According to CHGNet 0.3.0 (machine-learned potential), PtNi3Al4 (R3) has an average volume per atom of 13.1 Å3/atom.
At the PBEsol level, LuOs₂Si₂ (No. 139) (+3% (100) biaxial strain) shows an average volume per atom of 16.6 Å3/atom.
According to BLYP, Pb₄Ge₃Sn (No. 156) has an average volume per atom of 37.9 Å3/atom.
According to PET-OMat-S (machine-learned potential), MgS3 (Pmm2) has an average volume per atom of 19.0 Å3/atom.
According to SevenNet-0 (machine-learned potential), SRO327 (No. 139) has an average volume per atom of 13.6 Å3/atom. When it is measured, the volume is 12.96 Å³/atom (diffraction).
According to MACE-MPA-0 (machine-learned potential), CrMnPGe (No. 8) ([100] axis strained uniaxially by -1%) (remark: doubtful: it relaxed to a cell whose proportions differ from the given one's by over 8%) has an average volume per atom of 12.9 Å3/atom.
At the LDA level, LaPd₂Ge₂ (No. 139) (at a pressure of 8 GPa) shows an average volume per atom of 17.5 Å3/atom.
At the PBEsol level, WSi (No. 187) shows an average volume per atom of 14.7 Å3/atom.
At the r2SCAN level, L12 Fe3Pt (Pm-3m) shows an average volume per atom of 13.1 Å3/atom. In the lab, it shows a volume of 12.97 Å³/atom (diffraction).
At the BLYP level, Pb₄C₃Ge (No. 38) (-3% (010) biaxial strain) shows an average volume per atom of 23.8 Å3/atom.
According to rev-vdW-DF2, Al2NP (P-6m2) has an average volume per atom of 20.3 Å3/atom.
At the PBE level, SnSi₂ (No. 225) shows an average volume per atom of 23.6 Å3/atom.
At the PET-OMat-S (machine-learned potential) level, SiPb (No. 119) shows an average volume per atom of 24.5 Å3/atom.
At the r2SCAN level, TiTaGe₄ (No. 22) shows an average volume per atom of 16.0 Å3/atom.
At the PET-OMat-S (machine-learned potential) level, Pb₄SSe₂Te (No. 160) (-0.5% (0001) biaxial strain) shows an average volume per atom of 30.4 Å3/atom.
According to PBE, Ta₂TiSi₆ (No. 21) has an average volume per atom of 14.5 Å3/atom.